* calcium cadmium arsenide (CaCd2As2) in P-3m1, trigonal, -1% isotropic strain within the (0001) plane: SevenNet-0 (machine-learned potential) strain-induced change in total energy 1.321 meV/atom, half-trace of the in-plane stress tensor (compression negative) -0.841 GPa
* ordered Sn0.25Si0.75 in P3m1, trigonal, in the GeSi3 lattice: LDA bulk modulus B0 124 GPa
* SnGe6C in P3m1, trigonal: PBEsol E_form 0.26 eV per atom
* intermetallic Ti3Ni5 in Im-3m, cubic: SevenNet-l3i5 (machine-learned potential) C11 161.6 GPa, C12 166.3 GPa, C44 80.39 GPa
* NbReS2Se2 in P3m1, trigonal: PBE+D3(BJ) N(E) within ~0.2 eV of EF 0.793 states/eV per atom
* palladium ruthenium nickel germanide (Pd2RuNiGe2) in P-6m2, hexagonal: PET-OMat-S (machine-learned potential) volume 14.2 Å³ per atom
* intermetallic PtNiAl3 in P3m1, trigonal, at 8 gigapascals: WC N(E) within ~0.2 eV of EF 0.202 states/eV per atom
* TaSbO5 in Pm, monoclinic: MACE-MPA-0 (machine-learned potential) (remark: doubtful) shear modulus (VRH average) 78.62 GPa, VRH-averaged elastic modulus E 206.3 GPa, Poisson's ratio (Voigt–Reuss–Hill average) 0.312, polycrystalline longitudinal elastic wave velocity vl 6.714 km/s, shear sound speed (polycrystalline) 3.511 km/s, Debye temperature derived from elastic moduli 482.5 K
* Na3SbAs2Cl2 in Fmm2, orthorhombic, at 1.5 gigapascals: LDA volume 21.6 Å³ per atom
* In2SbCl in Pmn21, orthorhombic: PET-OMat-S (machine-learned potential) volume 31.3 Å³ per atom
* NbWS4 in Cm: optB88-vdW N(E) within ~0.2 eV of EF 0.462 states/eV per atom
* manganese zinc sulfide (MnZn2S3) in I-4m2, tetragonal: MACE-MPA-0 (machine-learned potential) bulk modulus B0 65 GPa
* Pt4GePb in P-6m2, hexagonal: PBEsol E_form -0.01 eV per atom
* barium yttrium cobalt oxide (BaY2CoO5) in Immm, orthorhombic: SevenNet-0 (machine-learned potential) volume 14.2 Å³ per atom [experimental value: BaY2CoO5 (Pnma): volume = 13.78 Å³/atom (diffraction)]
* tin tungsten oxide (SnWO5) in I4mm, tetragonal: PBEsol volume 18.7 Å³ per atom
* ordered SnS0.5Se0.5, sheet, uniaxial Δa/a0 = +1.2%, with a the shortest lattice vector: PET-OMAD-S (machine-learned potential) strain-induced change in total energy 0.480 meV/atom, uniaxial membrane stress (negative in compression) 0.293 N/m